Computed values

Ho2Ni2Cu (1 1 2) surface (Immm), spin-unpolarized / r2SCAN / surface energy 1.40 J/m2
orthorhombic SrPbO3 (Pnma) / HSE06 / volume 14.6 Å³/atom; vs experimental value: volume = 14.54 Å³/atom (diffraction)
MgAl2SnSb4 (I-4) / r2SCAN / density 4.45 g/cm³ / cohesive energy 3.03 eV/atom
SrCu2Si (P63/mmc) / r2SCAN / root-mean-square Fermi velocity 7.51 10⁵ m/s / plasma frequency along a 5.68 eV / plasma frequency along b 5.68 eV / plasma frequency along c 3.23 eV
CaMgHf2O6 (R-3) / r2SCAN / volume 12.5 Å³/atom
Ru2TaSn (I4/mmm) / r2SCAN / volume 16.0 Å³/atom
NaLa2TaO6 (P21/c) / r2SCAN / electron self-trapping energy 0.69 eV / depth of the self-trapped electron's level 1.76 eV / depth of the level of an electron self-trapped on Ta 1.76 eV
Ba4W3O12 (R-3m) / r2SCAN+rVV10 / formation energy -2.90 eV/atom
Gd8Si4O19 (P1) / r2SCAN (remark: the magnetic order is undecided) / net magnetic moment 0.23 μB/atom
Ca5V3O12(OH) (P63), spin-unpolarized / r2SCAN+U / volume 13.2 Å³/atom
LuHfTaN4 (Pnma) / TASK / calculated band gap 1.31 eV
InGaTe2 (P21/c) / r2SCAN+rVV10 / volume 33.0 Å³/atom
La3InN2 (P63/mmc) / r2SCAN / shear modulus 30 GPa / Young's modulus 80 GPa
LiIr3O6 (Pnnm) / r2SCAN / shear modulus 105 GPa / Young's modulus 277 GPa
ScZrBi2 (10-10) surface (P-3m1) / RPBE / adsorption energy of H by RPBE -0.46 eV / adsorption energy of NH by RPBE -0.81 eV / adsorption energy of H less that of NH by RPBE 0.35 eV
Rb4Cu8ScGa11O24 (P2/m) / r2SCAN / formation energy -1.67 eV/atom
Ni3GeSi5 (P3m1) / r2SCAN / calculated band gap 0.00 eV
K2VSbS5 (P21/m) / an optimally tuned hybrid (PBE-based) / tuned share of exact exchange at short range 33.0 % / spread of the Wannier function that it's tuned on 2.15 Å²
Ti2FeAl3 (P63/mmc) / r2SCAN / shear modulus 99 GPa / Young's modulus 235 GPa
Nb3GaSi5 (0 0 1) surface (Cmcm) / r2SCAN / surface energy 1.44 J/m2
Mg8Al16O31 (R3m) / HSE06 / calculated least direct gap 3.51 eV
Co12Ni9Te4 (Pmm2) / r2SCAN (remark: the magnetic order is undecided) / largest atomic moment 2.07 μB / magnetisation 0.93 T / size of the spin polarisation at Fermi level 37 % / lead of parallel spins over the best other order 1 meV per magnetic atom
Zn11BeTe2Se10 (P3m1) / r2SCAN / volume 23.2 Å³/atom
KHf4Nb2N9 (Cmcm) / r2SCAN / volume 15.7 Å³/atom